{"compound": "MnCoGe", "space_group": "Pnma, orthorhombic", "method": "DFT-PBEsol", "largest local moment [μB]": 2.94, "saturation magnetisation μ_0M_s [T]": 1.13, "absolute value of the spin polarization at EF [%]": 37, "min(E_non-FM) − EFM [meV per magnetic atom]": 33, "experiment": "ordered moment 3.54 μB (for Mn, 1.2 K, neutron powder diffraction), saturation moment per atom 1.387 μB (polycrystal, 5 K, SQUID magnetometry)"}
{"compound": "PaTe5", "space_group": "Cmcm", "system": "(021) surface", "method": "r2SCAN+rVV10", "surface energy per unit area [J/m^2]": 0.2}
{"compound": "Zn3BeSe4", "space_group": "I-42m, tetragonal", "method": "r2SCAN+rVV10", "G [GPa]": 35, "elastic modulus [GPa]": 90}
{"compound": "HfW2N4", "space_group": "Pnnm", "method": "DFT-HSE06", "calculated band gap [eV]": 0.0}
{"compound": "Nd2PdSi3", "space_group": "P6/mmm, hexagonal", "method": "DFT-r2SCAN", "ρ [g/cm³]": 6.33, "formation energy ΔEcp relative to the most competing phases [meV/atom]": -81, "total density of states (TDOS) at EF [per eV per atom]": 0.43}
{"compound": "barium nitride", "space_group": "R-3c, rhombohedral", "method": "r2SCAN+rVV10", "ρ [g/cm³]": 5.63, "formation energy ΔEcp relative to the most competing phases [meV/atom]": 111, "atomisation energy per atom [eV/atom]": 3.82, "experiment": "Ba3N2 (phase not stated): density 4.783 g/cm³ (298 K)"}
{"compound": "AgZn2Al", "space_group": "Pmm2, orthorhombic", "method": "DFT-r2SCAN", "formation energy [eV/atom]": 0.0}
{"compound": "LiGeN", "space_group": "R3m, rhombohedral", "method": "HSE06+D3", "calculated band gap [eV]": 2.0}
{"compound": "CuBe2CoO4", "space_group": "R3m, rhombohedral", "method": "r2SCAN+U", "ρ [g/cm³]": 5.11, "formation energy ΔEcp relative to the most competing phases [meV/atom]": 16}
{"compound": "MgZrH4", "space_group": "P4/mmm, tetragonal", "method": "DFT-r2SCAN", "r2SCAN square-wire resistivity ρ (w = 8 nm, T = 300 K, any SOC correction included) [μΩ cm]": 30.0, "Drude relaxation time at 300 K (r2SCAN, with any spin-orbit correction) [fs]": 15.1, "Ziman resistivity ρe-ph at T = 77 K (r²SCAN plus SOC correction, if any) [μΩ cm]": 3.23, "ωp (r2SCAN + SOC correction, if any) [eV]": 3.62, "r2SCAN phonon-limited temperature coefficient of resistivity α at 300 K with any correction for spin-orbit coupling [% per K]": 0.429, "maximum-to-minimum directional resistivity ratio": 1.64}
{"compound": "SrHf(BO3)2", "space_group": "R-3, rhombohedral", "system": "(10-14) surface", "method": "DFT-r2SCAN", "surface energy per unit area [J/m^2]": 0.9}
{"compound": "Zr2O3S", "space_group": "Pcca, orthorhombic", "system": "temperature: 300", "method": "Boltzmann equation in PET-MAD, on a structure that the potential relaxed and DFT didn't", "mean phonon thermal conductivity κph at 300 K from the Peierls-Boltzmann equation with a learned interatomic potential [W/m-K]": 3.85, "phonon thermal conductivity in the direction of highest conductivity at 300 K from Boltzmann transport calculations with an ML potential [W/m-K]": 5.02, "LTC in the most thermally resistive direction at 300 K from the phonon Boltzmann equation with MLIP force constants [W/m-K]": 1.96, "ratio of largest to smallest principal lattice thermal conductivity at 300 K from the phonon Boltzmann equation with a machine-learnt potential": 2.56, "isotropic average of κl at 300 K in the absence of isotopic disorder (MLFF-based Boltzmann transport calculation) [W/m-K]": 3.87, "avg. phonon linewidth/frequency (300 K, BTE, ML potential) [%]": 3.96}
{"compound": "NdLuSc2O6", "space_group": "Pmc2_1, orthorhombic", "system": "temperature: 300", "method": "DFT-HSE06", "phonon thermal conductivity along c at 300 K from Boltzmann transport calculations with the HSE06 hybrid functional [W/m-K]": 2.31}
{"compound": "Rb4Hf4Ge3O16", "space_group": "P1, triclinic", "system": "(-111) surface", "method": "DFT-r2SCAN", "surface energy per unit area [J/m^2]": 0.7}
{"compound": "SrPb3Cu8O8", "space_group": "P-1, triclinic", "method": "r2SCAN+U", "ρ [g/cm³]": 7.35, "formation energy ΔEcp relative to the most competing phases [meV/atom]": 12}
{"compound": "chalcopyrite beryllium silicon nitride", "space_group": "I-42d, tetragonal", "system": "temperature: 300, mass of: Si, mass: 12.0", "method": "Boltzmann equation in r2SCAN, with Si's mass set to 12", "relative coherence contribution to the lattice thermal conductivity at 300 K (BTE, r2SCAN, one element's mass changed) [%]": 0.26, "relative weight of four-phonon processes in the scattering of heat-conducting phonons at 300 K after changing the mass of one atomic species (r2SCAN Boltzmann transport) [%]": 4.7, "Λ50 at 300 K (phonon BTE, r2SCAN, mass of one element changed) [nm]": 147.6, "BTE-calculated LTC along the a axis at 300 K using r2SCAN with one element assigned a different mass [W/m-K]": 273.56, "κL along b at 300 K (r2SCAN, phonon BTE, modified mass for one element) [W/m-K]": 273.56, "phonon thermal conductivity in the c direction at 300 K from the BTE with r2SCAN force constants and one element assigned a different mass [W/m-K]": 312.21}
{"compound": "BaIn4Se7", "space_group": "Pc, monoclinic", "system": "temperature: 300", "method": "Boltzmann equation in the hybrid HSE06", "direction-averaged lattice thermal conductivity κ_lat at 300 K from the HSE06 phonon BTE [W/m-K]": 0.36, "lowest directional lattice thermal conductivity at 300 K from the Boltzmann transport equation with HSE06 [W/m-K]": 0.33, "ratio of maximum to minimum directional lattice thermal conductivity at 300 K from the Boltzmann transport equation with HSE06": 1.26, "mean relative phonon linewidth at 300 K (BTE, HSE06) [%]": 3.32, "off-diagonal share of the lattice thermal conductivity at 300 K in an HSE06 BTE calculation [%]": 32.47}
{"compound": "RbTaS2", "space_group": "P6_3/mmc, hexagonal", "method": "r2SCAN+rVV10", "G [GPa]": 52, "elastic modulus [GPa]": 129}
{"compound": "Zn2GeSiSb4", "space_group": "I-4, tetragonal", "system": "(100) surface", "method": "DFT-r2SCAN", "ionization potential (IP) [eV]": 4.8}
{"compound": "GdLu3O6", "space_group": "Pm", "method": "DFT-r2SCAN", "Λ50 at 300 K (phonon BTE, r2SCAN) [nm]": 41.3, "4ph scattering rate Γ_4ph normalised by the total rate for heat-carrying modes at 300 K (BTE with r2SCAN force constants) [%]": 11.6}
{"compound": "LiGaSn2N4", "space_group": "I-42m, tetragonal", "system": "(114) surface", "method": "DFT-r2SCAN", "remark": "may be polar", "surface energy per unit area [J/m^2]": 2.0}
{"compound": "Mg2VO3", "space_group": "P-3m1, trigonal", "method": "DFT-HSE06", "calculated band gap [eV]": 3.2}
{"compound": "CuBSe2", "space_group": "Pna2_1, orthorhombic", "method": "DFT-r2SCAN", "mean atomic volume [Å3/atom]": 17}
{"compound": "normal spinel magnesium indium sulfide", "system": "wavelength: 355, thickness: 2000, diameter: 50, bias: 3, gap: HSE06, bands: semilocal", "method": "a photodiode's simulation (drift-diffusion, with HSE06's gap and AMSET on r2SCAN's bands)", "photodiode f_3dB [GHz]": 1.15, "quantum efficiency under 355 nm illumination [%]": 85, "bandwidth-efficiency product [GHz]": 0.97, "saturation current density J_sat [A/cm²]": 238.9}